Simulation summary

Formula; Symmetry; Case; experiment; Functional; Remark; Cell volume per atom [A^3/atom]
monoclinic Ge2BiSbTe5; Cm; -; -; r²SCAN; -; 32.9
tetragonal Na2TlNbO4; I-42m; biaxially strained by -3% in the (001) plane; -; GAM; -; 18.0
CdIn2SiN4; I-42m; -; -; GGA-PBEsol; -; 13.5
MgPb2ZnTe4; R3m; -; -; r²SCAN; -; 38.0
IrS2; P42/mnm; -; IrS2 (Pnma): volume 16.54 Å³/atom (diffraction); rSCAN; -; 17.6
ThCr2Si2-type LaCo2P2; -; at 6 GPa; -; optB88-vdW; -; 15.5
tetragonal Co2HfSi2; I4/mmm; biaxially strained by -3% in the (100) plane; -; HSE06; -; 12.5
orthorhombic TiVGe; Pmmn; -; -; r²SCAN; -; 15.0
Mg2NH; R-3m; -; -; r²SCAN; -; 12.9
trigonal Ga2AlAsSb2; P3m1; -; -; HSE06; -; 27.1
trigonal ZnHfN2; P3m1; -; -; rev-vdW-DF2; -; 12.1
CoPt4Ni; P4/mmm; +1.5% uniaxial strain along [100]; -; EAM (force field); -; 13.6
tetragonal CaZnAl6; P4/mmm; -; -; GGA-PBEsol; -; 19.5
rhombohedral Pt5Pd3; R-3m; -; -; PET-MAD-S 1.6 (machine-learned potential); -; 15.2
rhombohedral Mg2Pb3S5; R-3m; under uniaxial strain of -1% in the [1-100] direction; -; LDA; -; 21.6
Lu2SSe2; Immm; -; -; r²SCAN; -; 26.0
monoclinic InSiTe3; C2/m; -; -; LDA; -; 30.3
trigonal Sn3SSe5; P3m1; -; -; optPBE-vdW; -; 27.2
rhombohedral Ba2SrSi6; R-3; -; -; GGA-PBEsol; -; 24.0
rhombohedral Sc2LiCuO4; R-3m; superlattice period 1 + 1; -; GGA-PBEsol; -; 12.5
B4N2PAs; P3m1; -; -; HSE03; -; 9.2
rhombohedral FrRuCl6; R-3; -; -; MS-PBEl; not the ground state; 36.5
monoclinic CaHfGeO5; C2/c; biaxially strained by +2% in the (001) plane; -; GGA-PBEsol; -; 13.5
tetragonal Zr5Ni3; P4/mmm; -; -; vdW-DF3-opt2; -; 17.7
Mo2RuNi; Pmmm; -; -; HSE06; -; 13.6
cubic Pt7Ni; Fm-3m; -; -; N12; -; 14.7
cubic Co2GaGe; Fm-3m; biaxially strained by +1.5% in the (001) plane; -; GGA-PBEsol; -; 11.8
monoclinic H4SnN2F2; C2/m; -; volume 9.46 Å³/atom (293 K, diffraction); r2SCAN+D3(BJ); -; 9.3
trigonal LaYO3; P3m1; biaxially strained by -0.75% in the (0001) plane; -; r²SCAN; -; 14.9
Zr2TiCu2In3; Amm2; -; -; r²SCAN; -; 18.8
monoclinic Na4H2ClBr; P2/m; at 6 GPa; -; HSE06; -; 16.4
orthorhombic NbMo3CN; Imm2; -; -; r²SCAN; -; 12.4